Simulation summary

Within GGA-PBE, CaGa2As2 [R-3m] (+1% uniaxial strain along [11-20]) is found to have an E(ε) − E(0) of 0.600 meV atom⁻¹ and a longitudinal stress in uniaxial tension (+) or compression (−) of 0.892 GPa.

Within GGA-PBE, YMn8Ni4 [I4/mmm] is found to have a highest spin magnetic moment among all atomic sites of 2.990 Bohr magnetons.

When unstrained Mg (hcp, P63/mmc) is measured, the highest zone-centre phonon is 7.23 THz (290 K, Γ3+ mode, from force-constant fit to measured phonon data). hcp magnesium (+2% (0001) biaxial strain, out-of-plane dimension fixed) was studied in GGA-PBEsol (remark: without LO-TO splitting), where its highest-frequency Γ mode without LO–TO splitting equals 250 cm-1.

monoclinic Al4B3P7 [Cm, No. 8] (biaxial ε_∥ = -0.5%, (001) plane) was studied in GGA-PBE, where its V/N equals 16.4 A^3/atom.

trigonal indium yttrium aluminum nitride (InY2AlN4) [P3m1, No. 156] (biaxial ε_∥ = +1%, (0001) plane) was studied in GGA-PBEsol, where its calculated energy gap equals 1.04 eV.

AgO4I [I-42m] was studied in PBE+D3(BJ) (remark: doubtful: the gap is so narrow that the bands may be crossed or inverted), where its calculated E_g (direct) equals 0.709 eV.

Within MACE-MPA-0+D3(BJ) (machine-learned potential), rhombohedral KGdSeTe [R3m, No. 160] (biaxial ε_∥ = +2.25%, (0001) plane) is found to have an E(ε) − E(0) of 6.603 meV atom⁻¹ and an average in-plane stress (σ_xx + σ_yy)/2 (tensile > 0) of 1.443 GPa.

tetragonal indium gallium yttrium nitride (InGaY2N4) [P-42m, No. 111] was studied in WC, where its E_f equals -0.80 eV atom⁻¹.

monoclinic chromium iron chloride (CrFeCl4) [Cm, No. 8] was studied in vdW-DF2, where its V/N equals 23.5 A^3/atom.

Within SevenNet-0 (machine-learned potential), tetragonal strontium ruthenium arsenide (SrRu2As2) [I4/mmm, No. 139] (uniaxial strain ε = -1% along [100]) is found to have a lowest zone-centre optic mode frequency (negative when imaginary) of 50.54 cm-1.

Within r²SCAN, monoclinic scandium indium nitride (ScInN2) [Cm, No. 8] is found to have an average electron effective mass of 0.52 m_0.

cubic Mg-Mn compound Mg3Mn [Pm-3m, No. 221] was studied in PET-OMat-S (machine-learned potential) (remark: without LO-TO splitting), where its highest-frequency Γ mode without LO–TO splitting equals 278 cm-1.

tetragonal lead titanium tin oxide (Pb3Ti2SnO9) [P4mm, No. 99] was studied in HSE, where its calculated energy gap equals 2.89 eV.

SrCaO2 [P-6m2] (+2% uniaxial strain along [1-100]) was studied in WC (remark: doubtful), where its average electron effective mass equals 0.77 m_0.

Within GGA-PBE, rhombohedral tungsten titanium vanadium carbide (WTi2V2C5) [R3m, No. 160] (biaxial ε_∥ = +2.4%, (0001) plane) is found to have an a-axis lattice constant of 3.093 angstrom, a unit-cell edge length c of 36.51 angstrom, a ρ_calc of 7.271 g/cc, an average nearest-neighbor distance ⟨d_NN⟩ of 2.151 angstrom, a shortest bond length from C to its first coordination sphere of 2.101 angstrom and a longest C bond length in the first coordination shell of 2.190 angstrom.

2H-WSe2 [P63/mmc] (+1.6% uniaxial strain along [1-100], other dimensions held) was studied in vdW-DF-cx, where its lowest zone-centre optic mode frequency (negative when imaginary) equals 18.60 cm-1.

W4S3Se5 [P3m1] (+2% biaxial strain in the (0001) plane) was studied in r2SCAN+D3(BJ), where its calculated E_g (direct) equals 0.832 eV.

rhombohedral Zr-Au compound Zr3Au4 [R-3, No. 148] was studied in SevenNet-0 (machine-learned potential), where its second-order elastic constant C44 equals 16.64 GPa, its Poisson's ratio (Voigt–Reuss–Hill average) equals 0.439, its polycrystalline longitudinal elastic wave velocity v_l equals 3.593 km/s, its transverse acoustic velocity v_T in polycrystalline form equals 1.184 km/s and its Debye temperature from elastic constants equals 147.7 K.

rhombohedral Pb4SSeTe2 [R3m, No. 160] was studied in PET-OMAD-S (machine-learned potential), where its lowest zone-centre optic mode frequency (negative when imaginary) equals 30.29 cm-1.

trigonal Cd5HgS3Te3 [P3m1, No. 156] (biaxial ε_∥ = +2%, (11-20) plane) was studied in Stillinger-Weber (force field), where its V/N equals 29.8 A^3/atom.

When unstrained InSe (P63/mmc) is measured, the highest zone-centre phonon is 227 cm⁻¹ (micro-Raman at room temperature). Within PBE+D3(BJ), beta-indium monoselenide (biaxial ε_∥ = +1.6%, (0001) plane) (remark: without LO-TO splitting) is found to have a highest-frequency Γ mode without LO–TO splitting of 217 cm-1.

monoclinic yttrium indium scandium nitride (YInSc5N7) [Cm, No. 8] (biaxial ε_∥ = -2%, (001) plane) was studied in GGA-PBE, where its E(ε) − E(0) equals 12.20 meV atom⁻¹ and its average in-plane stress (σ_xx + σ_yy)/2 (tensile > 0) equals -8.270 GPa.

cubic molybdenum monocarbide [Fm-3m, No. 225] was studied in GGA-PBE (remark: without LO-TO splitting), where its highest-frequency Γ mode without LO–TO splitting equals 377 cm-1.

triclinic lithium nickel tungsten oxide (Li2NiW2O8) [P-1, No. 2] (biaxial ε_∥ = +1%, (010) plane) was studied in PET-OMat-S (machine-learned potential), where its E(ε) − E(0) equals 1.472 meV atom⁻¹ and its average in-plane stress (σ_xx + σ_yy)/2 (tensile > 0) equals 2.123 GPa.